{"compound": "C11b Hf2Cu(001) surface", "system": "slab thickness = 22.0 Å", "method": "r2SCAN", "remark": "doubtful: it includes the strain energy of another functional's geometry", "surface energy [J/m2]": 2.77}
{"compound": "Sr2CN2Cl2", "space_group": "C2/m", "system": "(010) surface, 10.6 Å film", "method": "PBEsol", "theoretical band gap [eV]": 3.24}
{"compound": "Mo3ReS6Se2", "space_group": "Cm", "system": "Mo_i^0 center, cell size N_atoms = 24", "method": "GFN1-xTB (tight binding)", "remark": "doubtful: the cells may differ in a second way, such as a distortion that only some of them made, so their differences needn't come from the stated change", "density of states within about 0.4 eV of the Fermi level [states/eV per atom]": 0.525}
{"compound": "Zn2SSe", "space_group": "P3m1", "system": "(11-20) surface, 5.9 Å film", "method": "RPBE", "remark": "doubtful: it includes the strain energy of another functional's geometry", "surface energy [J/m2]": 0.22}
{"compound": "Ti2NbN3", "space_group": "P-3m1", "method": "LDA", "theoretical band gap [eV]": 0.00}
{"compound": "PaO2", "space_group": "Fm-3m", "method": "MACE-MPA-0 (machine-learned potential)", "volume [Å³/atom]": 13.7, "measured": "volume 14.00 Å³/atom (diffraction)"}
{"compound": "NiMoP2", "space_group": "P63/mmc", "method": "r2SCAN", "remark": "doubtful: it includes the strain energy of another functional's geometry", "formation energy [eV/atom]": -0.63}
{"compound": "zinc-blende AlP", "space_group": "F-43m", "system": "Se_P center, sublattice concentration 1/16", "method": "PET-OMat-S (machine-learned potential)", "substitution energy [eV]": -0.04}
{"compound": "Ga2AsBi(11-20) surface", "space_group": "R3m", "system": "slab thickness = 10.5 Å", "method": "revPBE", "ionization potential [eV]": 4.08}
{"compound": "Sb2SeTe2", "space_group": "R3m", "system": "sheet, 2-layer stack", "method": "PBE+D3(BJ)", "theoretical band gap [eV]": 0.36, "measured": "bulk Sb2SeTe2 (alloy, R-3m): band gap 0.38 eV (4.2 K, infrared transmission)"}
{"compound": "Ni3Sn2Bi2(001) surface", "space_group": "C2/m", "system": "slab thickness = 10.4 Å", "method": "PET-OMat-S (machine-learned potential)", "surface energy [J/m2]": 0.53}
{"compound": "HfMoN2", "space_group": "P-6m2", "system": "Mo_Hf^0 center, cell size N_atoms = 32", "method": "LAK", "density of states within about 0.4 eV of the Fermi level [states/eV per atom]": 0.411}